How well do first-principles methods describe C2H6N2O2 (P21/c)?

### Volume
| source | value | notes |
|---|---|---|
| r2SCAN+rVV10 | 8.25 Å³/atom | calculated |
| measured | 8.68 Å³/atom | 110 K, diffraction |